Computed values

PET-OMAD-S (machine-learned potential) predicts that WC-type NbN ((11-20) in-plane biaxial strain of +1%) (remark: without LO-TO splitting) has a highest Γ-point phonon frequency of 520 1/cm.

DFT (PBEsol) gives MgZn2SeTe2 [I-4m2] (remark: without LO-TO splitting) a highest Γ-point phonon frequency of 298 1/cm.

DFT (PBEsol) gives AlB2-type MgB2 [P6/mmm] ((11-20) in-plane biaxial strain of -0.8%) (remark: without LO-TO splitting) a highest Γ-point phonon frequency of 701 1/cm.

DFT (LDA) predicts that PbF2 [Fm-3m] (remark: without LO-TO splitting) has a highest Γ-point phonon frequency of 259 1/cm. When PbF2 (Fm-3m) is measured, the highest zone-centre phonon is 257 cm⁻¹ (300 K, Raman scattering).

MACE-MPA-0 (machine-learned potential) predicts that rock-salt TaC [Fm-3m] (+1.6% biaxial strain in the (001) plane) (remark: without LO-TO splitting) has a highest Γ-point phonon frequency of 454 1/cm.

CHGNet 0.3.0 (machine-learned potential) gives rutile GeO2 [P42/mnm] ((001) in-plane biaxial strain of -3.6%) (remark: without LO-TO splitting) a highest Γ-point phonon frequency of 793 1/cm. Experiment gives unstrained GeO2 (rutile, P42/mnm) a highest zone-centre phonon of 870 cm⁻¹ (single crystal, B2g, Raman).

DFT (PBEsol) predicts that RhCoNiAl3 [P4mm] (remark: without LO-TO splitting) has a highest Γ-point phonon frequency of 397 1/cm.

DFT (PBEsol) predicts that Al3NP2 [P3m1] ((11-20) in-plane biaxial strain of -1.6%) (remark: without LO-TO splitting) has a highest Γ-point phonon frequency of 688 1/cm.

DFT (PBEsol) gives BeCdSSe [P3m1] (remark: without LO-TO splitting) a highest Γ-point phonon frequency of 515 1/cm.

DFT (PBEsol) predicts that antifluorite Li2S [Fm-3m] (under 15 GPa pressure) (remark: without LO-TO splitting) has a highest Γ-point phonon frequency of 509 1/cm. In the lab, Li2S (Fm-3m) at ambient pressure shows a highest zone-centre phonon of 373 cm⁻¹ (powder, Raman spectroscopy).

DFT (PBEsol) gives Rh3Ni [P-6m2] (remark: without LO-TO splitting) a highest Γ-point phonon frequency of 272 1/cm.

DFT (r2SCAN) predicts that Ir2RhAg [P3m1] (remark: without LO-TO splitting) has a highest Γ-point phonon frequency of 218 1/cm.

PW91 predicts that CsCl-type RuAl (remark: without LO-TO splitting) has a highest Γ-point phonon frequency of 311 1/cm.

PET-OMat-S (machine-learned potential) predicts that TiMoN [P3m1] (remark: without LO-TO splitting) has a highest Γ-point phonon frequency of 577 1/cm.

DFT (PBEsol) gives half-Heusler ScNiSb [F-43m] (remark: without LO-TO splitting) a highest Γ-point phonon frequency of 247 1/cm.

DFT (PBEsol) predicts that Pt2Cu3 [P-3m1] (remark: without LO-TO splitting) has a highest Γ-point phonon frequency of 261 1/cm.

MACE-MPA-0 (machine-learned potential) predicts that TaVC2 [P-3m1] (remark: without LO-TO splitting) has a highest Γ-point phonon frequency of 615 1/cm.

MACE-MPA-0 (machine-learned potential) gives MoRu2Al [Fm-3m] (remark: without LO-TO splitting) a highest Γ-point phonon frequency of 295 1/cm.

DFT (r2SCAN) predicts that TiWTaAl [F-43m] (remark: without LO-TO splitting) has a highest Γ-point phonon frequency of 325 1/cm.

DFT (PBE) predicts that fluorite-type LaH2 (remark: without LO-TO splitting) has a highest Γ-point phonon frequency of 946 1/cm.

DFT (PBEsol) predicts that CoAgAl2 [Fm-3m] (remark: without LO-TO splitting) has a highest Γ-point phonon frequency of 291 1/cm.

DFT (PBE) predicts that gray tin (Sn) ((001) in-plane biaxial strain of -0.5%) (remark: without LO-TO splitting) has a highest Γ-point phonon frequency of 179 1/cm. Measurements on Sn (diamond cubic (alpha-Sn), Fd-3m) find a highest zone-centre phonon of 198 cm⁻¹ (film, 300 K, Raman spectroscopy).

DFT (PBEsol) predicts that zinc-blende AlP [F-43m] (+2% uniaxial strain along [001]) (remark: without LO-TO splitting) has a highest Γ-point phonon frequency of 433 1/cm. As measured, unstrained AlP (F-43m) has a zone-centre TO phonon of 54.6 meV (300 K).

DFT (PBEsol) gives NaAsCO [R3m] (remark: without LO-TO splitting) a highest Γ-point phonon frequency of 1874 1/cm.

DFT (PBEsol) gives HfTi2N3 [I4/mmm] (remark: without LO-TO splitting) a highest Γ-point phonon frequency of 619 1/cm.

DFT (PBE) predicts that IrCu [P4/mmm] (remark: without LO-TO splitting) has a highest Γ-point phonon frequency of 238 1/cm.

PET-MAD-S 1.6 (machine-learned potential) gives TiSiC2 [P3m1] (remark: without LO-TO splitting) a highest Γ-point phonon frequency of 787 1/cm.

DFT (PBE) predicts that wurtzite BN (remark: without LO-TO splitting) has a highest Γ-point phonon frequency of 1110 1/cm. In the lab, BN (hexagonal layered (h-BN), P63/mmc) shows a highest zone-centre phonon of 1365 cm⁻¹ (powder, Raman spectroscopy).

DFT (PBEsol) gives ScInN2 [R-3m] (remark: without LO-TO splitting) a highest Γ-point phonon frequency of 610 1/cm.

DFT (PBEsol) predicts that Hf2VCN2 [P3m1] (remark: without LO-TO splitting) has a highest Γ-point phonon frequency of 647 1/cm.

PET-MAD-S 1.6 (machine-learned potential) predicts that CsCl-type RuGa (remark: without LO-TO splitting) has a highest Γ-point phonon frequency of 211 1/cm.

PET-OMAD-S (machine-learned potential) gives WP [P-6m2] (remark: without LO-TO splitting) a highest Γ-point phonon frequency of 405 1/cm.